Calculated properties

Hf₃SiC(110) surface (Cmcm, #63), 13.0-Å-thick slab by SevenNet-l3i5 (machine-learned potential) => surface formation energy 1.8 J/m²
AuPt₁₂Sb₃ (P4/mmm, #123), Fe_Pt defect (site 1 of 5), substitution level 1/24 by MACE-MPA-0 (machine-learned potential) => substitutional energy -0.2 eV
In₂Ce₂La (Imm2, #44) by DFT (PBEsol) => density of electronic states g(E) within roughly 0.4 eV on either side of the Fermi level 2.669 states/eV per atom, spin polarization around the Fermi energy 36.69 %, max. atomic spin moment m_s 0.642 μ_B
Ti5RhPd4 (P4/mmm), Sc substituting for Ti (site 1 of 3), 1 in 20 by r2SCAN meta-GGA => substitutional energy -0.2 eV
Al₃GaBAs₅(010) surface (Imm2, #44), 7.7-Å-thick slab by HSE06 hybrid DFT => E_vac − E_CBM 4.2 eV
Ga₂HgTe₂Se₂ (P1, #1) by DFT-LDA => formation enthalpy -0.4 eV atom⁻¹
CdMg₂N₂ (I4/mmm, #139) by r2SCAN meta-GGA => formation enthalpy -0.4 eV atom⁻¹
CsBC₂F₈ (P2₁/m, #11), O_F defect (site 2 of 5), substitution level 1/16 by WC => net spin magnetization integrated over the cell 1 μ_B, max. atomic spin moment m_s 0.346 μ_B
InCu₂Gd(110) surface (Fm3̄m, #225), 7.0-Å-thick slab by PBEsol+SOC => density of electronic states g(E) within roughly 0.2 eV on either side of the Fermi level 0.878 states/eV per atom, max. atomic spin moment m_s 6.775 μ_B, max. abs. orbital moment on a single atom 0.149 μ_B
SnSiGe₂ (P1, #1), Sn_Si⁰ defect (site 4 of 4), 32-atom supercell by SCAN => calculated largest energy gap near the Fermi level 0.215 eV, calculated occupied-unoccupied gap 0.215 eV
WTaSSe₃ (P3̄m1, #164), P_Se defect (site 2 of 3), substitution level 1/18 by HSE06+D3(BJ) => density of electronic states g(E) within roughly 0.4 eV on either side of the Fermi level 0.267 states/eV per atom
zinc telluride(110) surface (F4̄3m, #216), 12.8-Å-thick slab by DFT (PBEsol) => ionisation energy 5.1 eV [lab value: ionisation energy = 5.76 eV ((110) face)]
AlGaBAs₃ (Imm2, #44), V_Ga⁰ defect, 54-atom supercell by PBEsol+D3(BJ) => calculated largest energy gap near the Fermi level 0.365 eV, calculated occupied-unoccupied gap 0.000 eV
Ni₈PtCo₂ (C2/m, #12) by DFT (PBEsol) => lowest zone-centre optic mode frequency (negative when imaginary) 132.9 cm-1
ScY₂N₃ (Immm, #71) by HISS => calculated minimum vertical band gap 2.123 eV, m_h* (harmonic average over directions) 0.372 m0
Pd₃CrTi₄(110) surface (P4/mmm, #123), 10.3-Å-thick slab by GAM => total magnetic moment per atom 0.3 μ_B/atom